Simulation summary

Calculations on alpha-GaN with GFN1-xTB (tight binding) (remark: without LO-TO splitting) yield a highest optical phonon frequency at Γ of 461 cm⁻¹. When it is measured, the highest zone-centre phonon is 692 cm⁻¹ (300 K, inelastic x-ray scattering).
With GGA-PBE, we obtain for GeFe2O4 (Fd-3m) (no spin) an energy relative to the ferromagnetically initialized state of 915.5 meV per Fe atom.
Calculations on WC-type NbN (-0.8% biaxial strain in the (0001) plane) with MACE-MPA-0 (machine-learned potential) yield a cell volume per atom of 10.8 Å3/atom. Experimentally, unstrained NbN (P-6m2) has a volume of 10.44 Å³/atom (diffraction).
Calculations on Be2C (Fm-3m) (+3% uniaxial strain along [110]) with GGA-PBEsol yield a cell volume per atom of 6.9 Å3/atom. In experiments on unstrained Be2C (Fm-3m), the volume is 6.77 Å³/atom (diffraction).
Calculations on Cd3HgSTe3 (Pm) (+1% biaxial strain in the (100) plane) with GGA-PBEsol yield a lattice parameter a of 7.262 Å, a b-axis length of 4.511 Å, a lattice constant c of 7.806 Å, a mass per unit volume of 6.186 g/cm^3, a mean nearest-neighbour (NN) spacing of 2.673 Å and a shortest bond length from S to its first coordination sphere of 2.525 Å.
Calculations on Fe3AlO6 (R3) (-1.6% uniaxial strain along [0001]) with GGA-PBE yield a total magnetic moment per atom of 0.50 Bohr magnetons per atom.
Calculations on GeSiN2O (Cm) (+3% uniaxial strain along [010]) with GGA-PBE yield a cell volume per atom of 13.3 Å3/atom.
Calculations on Ba2TiSnO6 (P4/mmm) (-0.75% biaxial strain in the (001) plane) with DFT-LDA yield an E_strained − E_unstrained of 1.684 meV/atom and a ⟨σ_∥⟩ (tension positive) of -2.857 GPa.
With GGA-PBE, we obtain for AlSbO4 (P3121) a mass per unit volume of 3.597 g/cm^3, a mean nearest-neighbour (NN) spacing of 1.792 Å, a lattice parameter a of 5.324 Å, a lattice constant c of 12.00 Å and a mean bond length between the Sb site and its 4 nearest neighbours of 1.890 Å.
With GGA-PBEsol, we obtain for TiSi (Cmmm) (+2.4% biaxial strain in the (100) plane) a lattice parameter a of 3.527 Å, a b-axis length of 4.225 Å, a lattice constant c of 3.876 Å, a mass per unit volume of 4.368 g/cm^3, a mean nearest-neighbour (NN) spacing of 2.620 Å and a shortest bond length from Si to its first coordination sphere of 2.620 Å. When unstrained TiSi (Pnma) is measured, the density is 4.32 g/cm³ (X-ray).
Calculations on HfSnS4 (Imma) with GGA-PBEsol yield a cell volume per atom of 22.9 Å3/atom.
With HSEsol, we obtain for spinel CuV2S4 (at 1.5 GPa) a calculated electronic band gap of 0.00 eV. When CuV2S4 (spinel, Fd-3m) at ambient pressure is measured, the band gap is 0 eV (a metal, no gap).
Calculations on In2TeSe (R3m) with optB86b-vdW yield a ΔE_f of -0.37 eV/atom.
Calculations on SnGe2SiO8 (C2) (-1.5% biaxial strain in the (100) plane) with GGA-PBEsol yield an E_strained − E_unstrained of 1.262 meV/atom and a ⟨σ_∥⟩ (tension positive) of -0.562 GPa.
With RPBE+D3, we obtain for SnGeC14 (P-4m2) (+1% biaxial strain in the (001) plane) an E_strained − E_unstrained of 2.910 meV/atom and a ⟨σ_∥⟩ (tension positive) of 6.277 GPa.
With PET-MAD-S 1.6 (machine-learned potential), we obtain for TaW (Pm-3m) a ΔE_f of -0.08 eV/atom.